Simulation summary

crystal; symmetry; system; theory; remark; result; experimental value
MgLaAlPb2; P3m1; -; PBEsol; -; lowest zone-centre optic mode frequency (negative when imaginary) 52.58 cm^-1; -
BaRh; P63/mmc; -; PBEsol; -; "C13 36.89 GPa; C33 152.5 GPa; C44 9.61 GPa; Hill-averaged Poisson ratio 0.360; longitudinal sound velocity vl (polycrystalline) 3.273 km s⁻¹; S-wave velocity of the polycrystalline material 1.532 km s⁻¹"; -
ordered Ga0.25Al0.75P0.25As0.75; Cm; (010)-plane biaxial strain: -1.5%; PBEsol; -; "E(ε) − E(0) 4.876 meV atom⁻¹; mean biaxial stress (tension positive) -2.371 GPa"; -
Rb2BaCd2O4; C2/m; -; OFR2; -; theoretical direct gap Eg,dir 1.498 eV; -
LiCaN; P42/mmc; -; PBEsol+D3(BJ); -; ΔHf -0.83 eV/atom; LiCaN (Pnma): formation enthalpy = -0.749 eV/atom (powder, high-temperature oxide melt drop solution calorimetry)
ordered In0.5Ga0.25Al0.25P; R3m; -; r²SCAN; without LO-TO splitting; top zone-centre optical mode 444 cm^-1; -
ordered Cd0.75Hg0.25S; P3m1; -; PBEsol; -; theoretical direct gap Eg,dir 0.514 eV; -
ordered Sn0.5Si0.5O2; P1; -; HSE06; -; theoretical VBM–CBM gap 4.95 eV; -
LaLuH4; P4/mmm; superlattice with a 1 + 1 repeat; r²SCAN; -; cell volume per atom 12.6 Å³/atom; -
hcp Sn; P63/mmc; -; PBEsol; -; ρ0λ along c 6.404 10⁻¹⁶ Ω m²; -
BaB2SnO6; R-3; (0001)-plane biaxial strain: -0.5%; r²SCAN; -; relative change in the (0001) interplanar spacing 0.754 %; -
TaNiTi2; P4/mmm; -; PBEsol; -; "C13 162.0 GPa; C33 157.7 GPa; C44 81.48 GPa; polarization-averaged intraband plasma energy 4.492 eV; intraband plasma energy for polarisation parallel to the basal plane 4.987 eV; Drude ħω_p (c-axis component) 3.285 eV"; -
Ir; -; ε_[110] = +1.6%, uniaxial; GFN1-xTB (tight binding); -; cell volume per atom 15.4 Å³/atom; unstrained Ir (Fm-3m): volume = 14.15 Å³/atom (diffraction)
ordered CsMg0.5Cd0.5As0.75P0.25; Fmm2; -; PET-MAD-S 1.6 (machine-learned potential); -; cell volume per atom 30.7 Å³/atom; -
ordered Hg0.5Zn0.5S0.5Se0.5; P3m1; -; r²SCAN; -; "lowest zone-centre optic mode frequency (negative when imaginary) 30.61 cm^-1; κl,avg (300 K) 0.990 W/(m·K); basal-plane (⊥ c) lattice thermal conductivity at room temperature 1.183 W/(m·K); c-axis component of the lattice thermal conductivity tensor at room temperature 0.604 W/(m·K); isotropic average of the lattice thermal conductivity tensor at room temperature in the absence of isotopic disorder 0.999 W/(m·K)"; -
Ru3PdAl4; Pmmm; -; r²SCAN; -; ΔHf -0.84 eV/atom; -
ordered YTa0.5Nb0.5O4; P2; -; HSEsol+SOC; -; K0 169 GPa; -
CdSiN2; I-42d; (001)-plane biaxial strain: -0.75%; PBE0; -; theoretical VBM–CBM gap 3.76 eV; -
RuP4; P21/c; in the CdP4 lattice; LDA; -; lowest zone-centre optic mode frequency (negative when imaginary) -125.6 cm^-1; -
CdIn2Se2Te2; C2; -; SCAN+rVV10; -; cell volume per atom 32.0 Å³/atom; -
MgScZn; P-62m; -; PET-OMat-S (machine-learned potential); -; cell volume per atom 19.9 Å³/atom; -
Sc4CuPd3; P4/mmm; -; PBEsol; without LO-TO splitting; top zone-centre optical mode 266 cm^-1; -
ordered In0.25Al0.75As0.25Sb0.75; Cm; +3% (001) biaxial strain, out-of-plane dimension fixed; r²SCAN; -; "E(ε) − E(0) 20.16 meV atom⁻¹; mean biaxial stress (tension positive) 3.478 GPa"; -
Cd2MgSSe2; P3m1; -; r2SCAN+rVV10; -; theoretical VBM–CBM gap 1.52 eV; -